1. SrZnO2 (space group P3m1), at 0.5 GPa: PBE isotropic shear modulus μ (Hill approximation) 8.86 GPa, polycrystalline Young's modulus (Hill) 25.56 GPa, elastic constant C11 86.00 GPa, elastic constant C12 62.74 GPa, elastic constant C13 63.97 GPa
2. NiAl7 intermetallic (space group No. 139), +3.6% biaxial strain in the (001) plane: LDA (remark: without LO-TO splitting) top zone-centre optical mode 358 1/cm
3. Te (space group C2/m): LDA Debye characteristic temperature from elastic data 131.3 K [measured: Te (P3221): Debye temperature 152 K (calorimetric, handbook value)]
4. Cd2STe (space group No. 8): HSE06 computed E_gap 1.02 eV
5. bismuth niobium carbide BiNbC2 (space group No. 186): PET-OMAD-S+D3(BJ) (machine-learned potential) volume per atom 17.3 Å^3/atom
6. TiTaW2Mo4 intermetallic (space group No. 166), -0.5% biaxial strain in the (0001) plane: SevenNet-0 (machine-learned potential) volume per atom 16.2 Å^3/atom
7. H2FeO2, two-dimensional structure, +0.5% biaxial strain in its plane: MACE-MPA-0 (machine-learned potential) strain energy Es 0.226 meV/atom, mean in-plane stress (σxx + σyy)/2 (negative in compression) 0.376 N/m
8. CsCl-type LaHg (space group No. 221), +3% biaxial strain in the (001) plane: r2SCAN+D4 (remark: doubtful) strain energy Es 6.359 meV/atom
9. SrSnSe2Te, two-dimensional structure: HSE06 (remark: doubtful: this k-mesh is coarse for a metal) workfunction 5.55 eV
10. Zn2HgS2Se (space group No. 8): r²SCAN Debye characteristic temperature from elastic data 249.4 K
11. mercury zinc telluride Hg2ZnTe3 (space group No. 5), +1% biaxial strain in the (001) plane: PBE0@PBE computed direct band gap 1.968 eV
12. Fe5B2P (space group No. 140), +3% biaxial strain in the (001) plane: PET-OMat-S (machine-learned potential) strain energy Es 15.04 meV/atom, average in-plane stress (tensile positive) 8.342 GPa
13. barium strontium lead oxide BaSr2Pb3O9 (space group No. 123): PBE volume per atom 16.5 Å^3/atom
14. tin lead silicide SnPbSi6 (space group No. 160): GFN1-xTB (tight binding) lowest zone-center optical phonon frequency (negative if imaginary) 28.29 1/cm
15. ZrSSe, sheet, +2% biaxial strain in its plane: LDA lowest zone-center optical phonon frequency (negative if imaginary) 115.2 1/cm
16. wurtzite BeTe (space group No. 186): PET-OMAD-S (machine-learned potential) isotropic shear modulus μ (Hill approximation) 40.62 GPa, polycrystalline Young's modulus (Hill) 99.14 GPa, elastic constant C11 117.0 GPa, elastic constant C12 36.31 GPa, elastic constant C13 22.14 GPa, elastic constant C33 136.5 GPa
17. CuAu-ordered GaAlN2 (space group No. 115), +1% biaxial strain in the (001) plane: PBE lattice parameter a 3.200 Å, lattice parameter c 4.414 Å, crystallographic density Dx 4.583 g/cm3, nearest-neighbor distance averaged over all atoms 1.929 Å, shortest center-to-vertex distance in the N coordination polyhedron 1.913 Å, maximum first-shell bond length around nitrogen 1.975 Å
18. rosiaite-type CaSb2O6, +2.4% biaxial strain in the (10-10) plane: CHGNet 0.3.0 (machine-learned potential) volume per atom 14.2 Å^3/atom [measured: unstrained CaSb2O6 (P-31m): volume 13.27 Å³/atom (294 K, diffraction)]
19. buetschliite (K2CaC2O6), +4.5% uniaxial strain along [1-100]: PBEsol+D3 (remark: doubtful) hole conductivity effective mass (directional harmonic mean) 2.314 m_0
20. titanium molybdenum selenide TiMoSe2 (space group No. 164): PBE volume per atom 17.0 Å^3/atom
21. silver iodide Ag2I3 (space group No. 167): PBEsol computed E_gap 0.00 eV
22. Mn2Co4GeSb (space group No. 166): LDA volume per atom 11.8 Å^3/atom
23. Al3Ag intermetallic (space group No. 221), on the lattice of Pt3Ag: PBEsol mean density of states in a window of roughly ±0.2 eV centred on EF 0.336 states/eV per atom, Fermi velocity averaged over the Fermi surface 12.69 10⁵ m/s, isotropic shear modulus μ (Hill approximation) 35.60 GPa, polycrystalline Young's modulus (Hill) 97.63 GPa, elastic constant C11 201.9 GPa, elastic constant C12 88.68 GPa
24. Cs2Pb2Br3Cl3 (space group No. 166), -1% biaxial strain in the (0001) plane: rev-vdW-DF2 strain energy Es 0.563 meV/atom, average in-plane stress (tensile positive) -0.224 GPa